DFT results

Q: What does DFT-HSE06 give for BaSrAsI (space group R3m) (-0.8% biaxial strain in the (11-20) plane)?
A: The cell volume per atom is 39 Å³ per atom.

Q: What does rVV10 give for Sn2SSe3 (space group P-1)?
A: The cell volume per atom is 27 Å³ per atom.

Task: estimate the DFT-PBEsol result for Al₅N₃PAs (space group Imm2, orthorhombic).
Answer: cell volume per atom 14 Å³ per atom

Q: What does MACE-MPA-0 (machine-learned potential) give for KAgZn₃O₄ (space group Cm, monoclinic) (+1.6% isotropic strain within the (010) plane)?
A: The cell volume per atom is 15 Å³ per atom.

Q: What does r2SCAN+SOC give for Mg₂Y₂LuIn (space group P3̄m1, trigonal) (+1.5% isotropic strain within the (0001) plane)?
A: The cell volume per atom is 27 Å³ per atom.

Task: estimate the DFT-PBEsol result for La₃EuPo₄ (space group Pm3̄m, cubic) (remark: doubtful).
Answer: cell volume per atom 35 Å³ per atom

Experimentally, unstrained GeTe (Fm-3m) has a volume of 27.16 Å³/atom (diffraction).
Task: estimate the DFT-r2SCAN result for rhombohedral GeTe (-0.8% isotropic strain within the (101̄0) plane).
Answer: cell volume per atom 28 Å³ per atom

Q: What does DFT (LDA) give for YPSe₄ (space group P1̄, triclinic) (external pressure of 1 GPa)?
A: The cell volume per atom is 24 Å³ per atom.

Task: estimate the DFT-PBEsol result for Ti3VGa2N2 (space group P3m1).
Answer: cell volume per atom 12 Å³ per atom

Task: estimate the SOGGA result for Ba₂Mg₂As₂O (space group I4/mmm, tetragonal).
Answer: cell volume per atom 23 Å³ per atom

Task: estimate the MS1 result for Rb₂ZrCl₂I₄ (space group C2/m, monoclinic).
Answer: cell volume per atom 41 Å³ per atom

Task: estimate the PET-MAD-S 1.6 (machine-learned potential) result for VRu2Zn (space group Fm-3m) (at 10 GPa).
Answer: cell volume per atom 13 Å³ per atom

Q: What does DFT-PBEsol give for Hf4N (space group Pm-3m)?
A: The cell volume per atom is 18 Å³ per atom.

Q: What does DFT-r2SCAN give for Zr4PdAu (space group I422)?
A: The cell volume per atom is 21 Å³ per atom.

Task: estimate the DFT-HSE06 result for Ir₂RhCo₂ (space group Cmcm, orthorhombic) (remark: doubtful: the cell isn't fully relaxed).
Answer: cell volume per atom 13 Å³ per atom

Q: What does DFT-PBEsol give for CaPtMnSi2 (space group I-4m2)?
A: The cell volume per atom is 16 Å³ per atom.